First-principles data

## silver tin phosphide (Ag3SnP7) (P21/m, no. 11)
SCAN results
remark: doubtful: it includes the strain energy of another functional's geometry
formation energy: -0.08 eV/atom

## LaYTe6, sheet
WC results
density of states within about 0.2 eV of the Fermi level: 0.250 states/eV per atom

## ordered Nb0.25Ta0.75Si (Pmm2, no. 25), on the lattice of ZrTa3Si4
DFT (LDA) results
density of states within about 0.2 eV of the Fermi level: 0.404 states/eV per atom

## tetragonal rutile VO2
DFT (LDA) results
density of states within about 0.2 eV of the Fermi level: 0.652 states/eV per atom
spin polarisation near the Fermi level: 56.52 %
largest spin moment on one atom: 0.827 μB

## beta-Si3N4 (P63/m), -2.4% biaxial strain in the (0001) plane, other dimensions held
DFT-PBEsol results
remark: without LO-TO splitting
highest zone-center phonon frequency: 1093 cm-1
measured: unstrained Si3N4 (P63/m): highest zone-centre phonon = 1047 cm⁻¹ (Raman)

## neodymium copper oxide (Nd2CuO4) (I4/mmm, no. 139), +4.5% uniaxial strain along [100], other dimensions held
DFT-PBEsol results
net magnetic moment: 0.81 μB/atom

## titanium tungsten nitride (TiWN2) (P-6m2, no. 187), at 2 GPa
revPBE results
calculated band gap: 0.00 eV

## LaHg2 intermetallic (P6/mmm, no. 191)
DFT (LDA) results
lowest optical phonon at the zone centre (negative if imaginary): 49.58 cm⁻¹

## zirconium palladium selenide (ZrPdSe4) (P2/m, no. 10), +1.2% uniaxial strain along [001]
DFT (LDA) results
volume: 21.4 Å³/atom

## ordered W0.5Mo0.5S2 (Pm, no. 6), -0.5% biaxial strain in the (001) plane
HSE06@PBE results
calculated band gap: 1.36 eV
measured: unstrained W0.5Mo0.5S2 (alloy, P63/mmc): band gap = 1.4 eV (photoluminescence at ambient conditions)

## YAlO3 (R-3c)
DFT-PBE results
remark: doubtful: it includes the strain energy of another functional's geometry
formation energy: -3.26 eV/atom
measured: YAlO3 (perovskite, Pnma): formation enthalpy = -1813.4 kJ/mol (298 K)

## FeCuGaAl intermetallic (P4mm, no. 99), at 8 GPa
DFT-PBE results
lattice constant a: 2.906 Å
lattice constant c: 5.709 Å
density: 7.443 g/cm³
mean distance to the nearest neighbour: 2.472 Å
mean distance from the Ga site to its 12 nearest neighbours: 2.623 Å

## MnCoOS (Cm, no. 8), -2% uniaxial strain along [010]
PBE+D2 results
net magnetic moment: 0.00 μB/atom

## Ag3Cu5O4 (Cm)
HSE06+D3(BJ) results
calculated smallest direct gap: 1.441 eV

## HfSiCSn (Pmm2, no. 25), on the lattice of GeSiCSn
DFT-PBE results
density of states within about 0.2 eV of the Fermi level: 0.775 states/eV per atom
mean Fermi velocity: 3.059 10⁵ m/s

## ordered Sc0.5In0.5N (R-3m, no. 166)
SevenNet-0 (machine-learned potential) results
elastic constant C44: 64.29 GPa

## Ba (Im-3m)
DFT (r2SCAN) results
density of states within about 0.2 eV of the Fermi level: 1.228 states/eV per atom
mean Fermi velocity: 3.963 10⁵ m/s
shear modulus (Hill average): 6.01 GPa
Young's modulus (Hill average): 14.60 GPa
elastic constant C11: 12.77 GPa
elastic constant C12: 6.41 GPa
measured: shear modulus = 4.9 GPa (bcc), Young's modulus = 12.7 GPa (bcc), C11 = 12.6 GPa (single crystal), C12 = 8 GPa (single crystal)

## ordered In4Ge0.5Si0.5O8 (P-1, no. 2), at 6 GPa
MACE-MPA-0+D3(BJ) (machine-learned potential) results
volume: 12.4 Å³/atom

## In4PAs2Sb (Pmm2)
DFT-PBEsol results
remark: without LO-TO splitting
highest zone-center phonon frequency: 286 cm-1

## yttrium scandium gallium nitride (YScGaN3) (P3m1, no. 156)
DFT-PBE results
formation energy: -1.13 eV/atom

## sodium lanthanum ruthenium oxide (NaLaRu2O6) (I-42m, no. 121), -1.6% biaxial strain in the (001) plane
SevenNet-0 (machine-learned potential) results
volume: 11.8 Å³/atom

## ordered Ba0.5Sr0.5Hf0.5Ti0.5O3 (Cm, no. 8), +1% uniaxial strain along [001]
DFT (r2SCAN) results
mean electron effective mass: 0.72 m_e

## α-CsPbI3
HSE06@PBE results
calculated band gap: 1.88 eV

## Nb2Se3S, sheet
DFT-PBEsol results
lattice constant a: 3.391 Å
lattice constant b: 5.880 Å
mean distance to the nearest neighbour: 2.513 Å
height between the outermost atoms: 3.399 Å
shortest distance from Se to its first shell of neighbours: 2.583 Å
longest distance from Se to its first shell of neighbours: 2.606 Å